DFT results

With PBEsol, we obtain for Ba1 Hf3 O9 Sr2 in P-3m1 (remark: doubtful) a hole effective mass m_h* harmonically averaged over directions of 1.209 mₑ.
Calculations on B2 Cl8 Mg1 in P-3m1 with SevenNet-0+D3(BJ) (machine-learned potential) yield a softest optical mode frequency at q = 0 (negative if unstable) of -46.67 cm-1.
With PBE+D3(BJ), we obtain for H4 K1 N2 Rb1 in Pm (uniaxial [100] strain of +1.5%, laterally clamped) a m_e* of 0.41 mₑ.
With SevenNet-l3i5+D3(BJ) (machine-learned potential), we obtain for ordered Hf0.5Zr0.5S2 in P-3m1 (+1.5% (0001) biaxial strain) (remark: without LO-TO splitting) a top zone-centre optical mode of 357 cm-1.
Calculations on Co2 Fe2 Ni1 Pd3 in P2/m with PW91 yield a total magnetic moment per atom of 1.44 μB per atom.
Calculations on SrTiO3 in Amm2 (at 6 GPa) with PBEsol (remark: without LO-TO splitting) yield a top zone-centre optical mode of 570 cm-1. As measured, SrTiO3 (cubic perovskite, Pm-3m) at ambient pressure has a highest zone-centre phonon of 546 cm⁻¹ (earlier experimental reports).
With PET-OMat-S+D3(BJ) (machine-learned potential), we obtain for ZB indium phosphide (+2% (001) biaxial strain) an energy relative to the unstrained structure of 4.896 meV per atom and a mean in-plane stress (negative in compression) of 1.540 GPa.
With LDA, we obtain for a nanosheet of Al6 S1 Se5 (isotropic in-plane strain of +1%) a calculated minimum direct energy gap of 2.007 eV.
Calculations on Ag1 La1 in Pm-3m with revPBE yield a N(E) within ~0.2 eV of E_F of 1.067 states/eV per atom, an average v_F of 4.648 10⁵ m/s, an unscreened plasma energy averaged over polarisation directions of 5.187 eV and a directionally averaged resistivity–mean free path product of 10.22 10⁻¹⁶ Ω m².
Calculations on PbF2 in Fm-3m with RPBE yield a softest optical mode frequency at q = 0 (negative if unstable) of 77.03 cm-1, a mean electronic dielectric constant ε_∞ of 3.158, a direction-averaged n(0) of 1.777 and a refractive index difference n_e − n_o of 0.000. Experimentally, it has an electronic permittivity of 2.9 (fluorite, approximate value) and a refractive index of 1.7663 (β, at 589.593 nm, 291.65 K).
Calculations on Fe6 Ga1 Pt1 in P4/mmm with PET-OMat-S (machine-learned potential) yield a bulk elastic modulus of 136 GPa.
With PBEsol, we obtain for Hf1 K2 Mg1 O4 in C2/m (+2% uniaxial deformation along [001]) (remark: doubtful) a hole effective mass m_h* harmonically averaged over directions of 1.991 mₑ.